Formula & Space group & System & measured & Theory & Remark & Result \\
\hline
CaNbO$_3$ & Imma & - & - & HISS & - & near-Fermi-level density of states (DOS, window half-width ≈ 0.4 eV) 0.276 states/eV per atom \\
HgTe & F$\bar{4}$3m & -2.4% biaxial strain in the (001) plane & HgTe (zinc blende, F-43m): highest zone-centre phonon 116 cm⁻¹ (film, 1.5 K, resonant Raman scattering) & PET-MAD-S 1.6+D3(BJ) (machine-learned potential) & without LO-TO splitting & top zone-centre optical mode 114 cm⁻¹ \\
Y$_2$Co$_2$Ga & Immm & - & - & WC & - & calculated E$_g$ 0.00 eV \\
Ga2SeTe2 & Imm2 & at 4 GPa & - & r2SCAN & - & a-axis lattice constant 4.035 Å; cell length b 11.93 Å; c-axis lattice parameter 5.622 Å; theoretical density 5.811 g cm⁻³; ⟨d$_{NN}$⟩ 2.441 Å; smallest first-neighbour distance of tellurium 2.602 Å \\
In3Ga5Se5S3 & P3m1 & +1.5% biaxial strain in the (0001) plane & - & HSE06+D3(BJ) & without LO-TO splitting & top zone-centre optical mode 322 cm⁻¹ \\
NiNb$_2$O$_6$ & C2/m & - & - & PBEsol & - & magnetic moment 0.22 μB/atom \\
Hf2PtSe4Te2 & Cm & - & - & PET-MAD-S 1.6+D3(BJ) (machine-learned potential) & - & bulk modulus K 33 GPa \\
Sr$_6$PtAg & Amm2 & - & - & PET-OMat-S (machine-learned potential) & - & formation energy from the elements -0.34 eV atom⁻¹ \\
VMo5Ge2 & P-4m2 & on the lattice of TiMo5Ge2 & - & r2SCAN & - & near-Fermi-level density of states (DOS, window half-width ≈ 0.2 eV) 0.527 states/eV per atom \\
Hf$_3$TaC$_2$N$_2$ & P4/mmm & - & - & PBEsol & - & second-order elastic constant C$_{33}$ 620.2 GPa; second-order elastic constant C$_{44}$ 158.9 GPa; ν$_H$ 0.224; longitudinal wave speed c$_L$ in a polycrystal 6.281 km s⁻¹; transverse elastic wave velocity in the polycrystal 3.748 km s⁻¹; Θ$_D$ (elastic) 547.3 K \\
RuAl$_2$ & I4/mmm & - & - & rSCAN & - & average volume per atom 13.7 Å³ per atom \\
Mo$_2$NiSi$_2$ & P4/mbm & - & - & r2SCAN+rVV10 & - & average volume per atom 13.2 Å³ per atom \\